Computed values

Task: estimate the DFT (PBEsol) result for BaSrAs (space group I4/mmm, No. 139) (remark: doubtful: it includes the strain energy of another functional's geometry).
Answer: formation energy per atom -0.84 eV/atom

Q: What does PW91 give for Ge3C (space group P3m1, No. 156)?
A: The density of states N(E) averaged over approximately E_F ± 0.2 eV is 0.274 states/eV per atom.

Experimentally, Ag3Sn (Pmmn) has a volume of 18.49 Å³/atom (diffraction).
Q: What does BLYP give for Ag3Sn (space group Pm-3m)?
A: The atomic volume is 21.0 A^3/atom.

In the lab, LiF (Fm-3m) shows a bulk modulus of 69.9 GPa (4.2 K).
Task: estimate the PET-MAD-S 1.6 (machine-learned potential) result for LiF (space group Fm-3m).
Answer: K_0 70 GPa

Measurements on SrFeO3 (Pm-3m) find a saturation moment per atom of 0.7 μB (in a saturating field, 4 K, pulsed-field magnetization along [111]).
Task: estimate the DFT (PBE) result for cubic perovskite SrFeO3.
Answer: net magnetic moment μ 0.71 μ_B/atom

Task: estimate the DFT-LDA result for Al4N3P (space group P3m1, No. 156).
Answer: formation energy per atom -1.34 eV/atom

Task: estimate the MACE-MPA-0 (machine-learned potential) result for Hf2ZrNb2N5 (space group R-3m, No. 166) ((0001) in-plane biaxial strain of -2%).
Answer: atomic volume 11.3 A^3/atom

Task: estimate the r2SCAN+rVV10 result for Co2InSb (space group P2_1, No. 4) (under 4 GPa) (remark: doubtful).
Answer: density of states N(E) averaged over approximately E_F ± 0.2 eV 0.435 states/eV per atom

Task: estimate the DFT (PBE) result for Na6ZnGa2 (space group C2/m, No. 12).
Answer: formation energy per atom -0.02 eV/atom

Q: What does PET-OMAD-S (machine-learned potential) give for AlZn (space group P-6m2, No. 187)?
A: The lowest zone-centre optic mode frequency (negative when imaginary) is 117.3 cm-1.

Q: What does SevenNet-0 (machine-learned potential) give for FeCoB2 (space group Amm2, No. 38) (+2% uniaxial deformation along [100])?
A: The E_strained − E_unstrained is 1.888 meV per atom and the uniaxial stress σ (positive in tension) is 4.222 GPa.

Task: estimate the GW (G₀W₀@LDA) result for Zn2SSe (space group P-4m2, No. 115).
Answer: calculated E_g 2.26 eV

Task: estimate the r2SCAN+D3(BJ) result for cubic RuO4 ((111) in-plane biaxial strain of -1.2%).
Answer: E_strained − E_unstrained 0.879 meV per atom and average in-plane stress (tensile positive) -0.488 GPa

As measured, C (Fd-3m) has a band gap of 5.47 eV (diamond, undoped).
Q: What does PBE0@PBE give for diamond (C)?
A: The calculated E_g is 5.88 eV.

Task: estimate the PBE+D3 result for TlAlPAs (space group P3m1, No. 156).
Answer: Voigt–Reuss–Hill shear modulus 28.78 GPa, Young's modulus E in the Hill approximation 74.15 GPa, single-crystal elastic constant C11 97.76 GPa, single-crystal elastic constant C12 41.28 GPa, single-crystal elastic constant C13 30.37 GPa and single-crystal elastic constant C33 126.8 GPa

Q: What does r2SCAN meta-GGA give for Pt4GeHf (space group P-6m2, No. 187)?
A: The formation energy per atom is -0.60 eV/atom.

Task: estimate the DFT (PBEsol) result for wurtzite GaN (space group P63mc) (+2% biaxial strain in the (0001) plane, other dimensions held).
Answer: E_strained − E_unstrained 12.52 meV per atom and average in-plane stress (tensile positive) 8.626 GPa

Task: estimate the DFT (PBEsol) result for AgCu2Al (space group P3m1, No. 156) (under 7.5 GPa).
Answer: atomic volume 12.9 A^3/atom

Experiment gives PbZrO3 (Pbam) a volume of 14.25 Å³/atom (300 K, diffraction).
Q: What does DFT (PBEsol) give for PbZrO3 (space group P4mm)?
A: The atomic volume is 14.3 A^3/atom.

Task: estimate the DFT (PBEsol) result for Fe2InP (space group P2_1, No. 4) ((100) in-plane biaxial strain of -2.4%).
Answer: a 4.661 Å, unit cell dimension b 4.589 Å, unit cell dimension c 4.970 Å, density ρ 8.074 g/cc, mean distance to the closest neighbouring atom 2.271 Å and minimum first-shell coordination distance d_min of Fe 2.157 Å

Q: What does DFT-LDA give for niningerite (MgS)?
A: The Voigt–Reuss–Hill shear modulus is 63.15 GPa, the Young's modulus E in the Hill approximation is 150.2 GPa, the single-crystal elastic constant C11 is 168.4 GPa, the single-crystal elastic constant C12 is 36.38 GPa and the single-crystal elastic constant C44 is 61.31 GPa.

Task: estimate the r2SCAN meta-GGA result for Cr3Si-type Nb3Sb ((001) in-plane biaxial strain of -3.6%).
Answer: E_strained − E_unstrained 61.59 meV per atom and average in-plane stress (tensile positive) -15.72 GPa

Task: estimate the GLLB-SC result for SiC3 (space group Imm2, No. 44) (+2% uniaxial deformation along [100]).
Answer: calculated minimum direct band gap 1.732 eV

Task: estimate the HSE06@PBE result for CsKSiF6 (space group F-43m, No. 216) (+0.75% uniaxial deformation along [110]).
Answer: calculated minimum direct band gap 9.416 eV